First-principles data

Formula	Symmetry	System	measured	Functional	Remark	Result
Ag6BiO8(CO3)	Cc	-	-	r2SCAN+rVV10	-	heat of formation -0.53 eV per atom
YPtAl	Pnma	(210) surface	-	r²SCAN	-	vacuum work function 3.62 eV
YZr₃N₅	#8	-	-	r²SCAN	-	crystallographic density Dx 5.73 g cm⁻³; formation energy ΔEcp relative to the most competing phases 48 meV per atom; cohesive energy 6.84 eV per atom
LiCu3BeSi2SeS6	Cc	(101) surface	-	r²SCAN	may be polar	surface formation energy 0.48 J/m2
MgNiGa₂ (112)	#63	no spin	-	r2SCAN+rVV10	-	surface formation energy 1.35 J/m2
La3NTe	Cmcm	-	-	r2SCAN+rVV10	-	crystallographic density Dx 6.64 g cm⁻³; cohesive energy 5.31 eV per atom; density of states at the Fermi energy 0.419 per eV per atom
yttrium oxyfluoride	#14	-	YOF (R-3m): band gap 7.2 eV (powder)	HSE06	-	calculated Eg^dir 6.79 eV
CuV2O6	P21/c	-	-	HSE06	-	volume per atom 12.9 Å³/atom
CdSc₇In₈Te₁₆	#12	-	-	r2SCAN+rVV10	-	incompressibility 39 GPa
Mg26O25	Pmmm	-	-	r²SCAN	-	magnetic moment 0.00 μ_B/atom
Sc₂V₅O₈	#71	-	-	HSE06	-	calculated Eg^dir 2.64 eV; crystallographic density Dx 4.90 g cm⁻³; formation energy ΔEcp relative to the most competing phases 70 meV per atom
ZrAl2Ge	I4/mmm	-	-	r²SCAN	-	volume per atom 17.3 Å³/atom
V₅Te₆	#12	-	-	r2SCAN+rVV10	the magnetic order is undecided	magnetic moment 0.00 μ_B/atom
Zr₅OsTe₃	#12	-	-	r²SCAN	-	crystallographic density Dx 7.89 g cm⁻³; formation energy ΔEcp relative to the most competing phases 108 meV per atom; cohesive energy 5.58 eV per atom; density of states at the Fermi energy 0.74 per eV per atom
GdIn₂₃As₈Se₂₄	#8	-	-	HSE06	-	calculated E_gap 0.96 eV
Ru₂PtGa₃ (131)	#65	-	-	r²SCAN	-	surface formation energy 1.67 J/m2
Li₂CaSn	#225	-	-	r²SCAN	-	volume per atom 20.7 Å³/atom
germanium oxide (110)	#60	-	-	r²SCAN	-	surface formation energy 1.23 J/m2
Ni₃Cd₂Sn	#42	-	-	r²SCAN	-	volume per atom 16.3 Å³/atom
ordered KTa₀.₅Nb₀.₅O₃	#99	-	-	r²SCAN	-	heat of formation -2.85 eV per atom
ZrMoN2	Pnma	-	-	HSE06	-	calculated E_gap 0.00 eV
Y₃ZrN₄	#221	-	-	r²SCAN	-	heat of formation -1.93 eV per atom
2H-tantalum diselenide	-	-	-	r²SCAN	-	largest site-resolved magnetic moment 0.41 μ_B; magnetisation μ0M 0.00 T; magnetic energy difference ΔE = E_other − EFM (lowest-energy other order) -25.8 meV per magnetic atom
NaMg₃InTe₅	#198	-	-	GGA-PBEsol	-	calculated E_gap 1.53 eV